DFT results

| Crystal | Symmetry | System | Functional | Calculated bandgap [eV] | observed |
|---|---|---|---|---|---|
| quartz (SiO₂) | P3₂21, No. 154 | - | DD-r2SCANH | 10.52 | band gap 9.0 eV (quartz, approximate) |
| monoclinic Mg₂BeHg₃Se₃Te₃ | Cm, No. 8 | - | HSE06 | 0.96 | - |
| monoclinic ordered YAgSe₁.₅S₀.₅ | Cm, No. 8 | - | r2SCAN0 | 3.66 | - |
| LaS2 | Pma2 | - | r²SCAN | 0.81 | - |
| cubic LaYGaAl | F4̄3m, No. 216 | - | HSE12 | 0.00 | - |
| Zr3CN2 | P-3m1 | on the lattice of Ti3CN2 | HSE06 | 0.00 | - |
| CsCl-type PdCu | - | - | sX-LDA | 0.00 | band gap 0 eV (metallic, no gap) |
| NbIr2Cu | P4/mmm | - | MGGAC | 0.00 | - |
| tetragonal SrLi₂SiTe₄ | I4̄2m, No. 121 | +1.6% (001) biaxial strain | PBEsol | 0.48 | - |
| anticotunnite Li₂O | - | uniaxial strain ∥ [100]: -0.8% | LC-ωPBE | 13.24 | unstrained Li2O (Fm-3m): optical gap 6.6 eV (optical absorption) |
| rhombohedral ordered YTe₀.₅Se₀.₅ | R3m, No. 160 | +1.5% [112̄0] uniaxial strain, lateral dimensions fixed | r2SCAN+SOC | 0.00 | - |
| monoclinic Sr₂Sb₂O₂S₃ | C2/m, No. 12 | -2.4% (001) biaxial strain | evGW0@r2SCAN | 1.97 | unstrained Sr2Sb2O2S3 (P21/c): band gap 2.44 eV (powder, diffuse reflectance) |
| cubic AlNbO₄ | F4̄3m, No. 216 | using the GaNbO₄ cell parameters | HSE06 | 6.45 | - |
| stannite-type Cu₂ZnGeSe₄ | - | - | WC | 0.00 | Cu2ZnGeSe4 (phase not stated): band gap 1.6 eV (direct) |
| orthorhombic SrAuBi | Cmc2₁, No. 36 | - | HSE03+SOC | 0.00 | - |
| cubic PdCuZn₂ | Fm3̄m, No. 225 | - | GAM | 0.00 | - |
| hexagonal CaPd₃Au₂ | P6/mmm, No. 191 | - | HISS | 0.00 | - |
| tetragonal Ti₅Pd | P4/mmm, No. 123 | - | rSCAN | 0.00 | - |
| tetragonal KAuC₂ | P4/mmm, No. 123 | - | GW (G0W0 from HSE06) | 3.93 | - |
| monoclinic InBr₂I | C2/m, No. 12 | - | HISS | 2.39 | - |
| rhombohedral Y₆MoO₁₂ | R3̄, No. 148 | uniaxial strain ∥ [112̄0]: -3% | PBEsol | 2.29 | - |
| HfZrTa2V4Ge4 | I4mm | - | SCAN | 0.00 | - |
| Zn2Cd2Se3Te | Pm | - | GW (G0W0 from r2SCAN) | 1.30 | - |
| tetragonal InPS₄ | I4̄, No. 82 | uniaxial strain ∥ [001]: +1% | HSE06 | 3.54 | unstrained InPS4 (I-4): band gap 3.44 eV |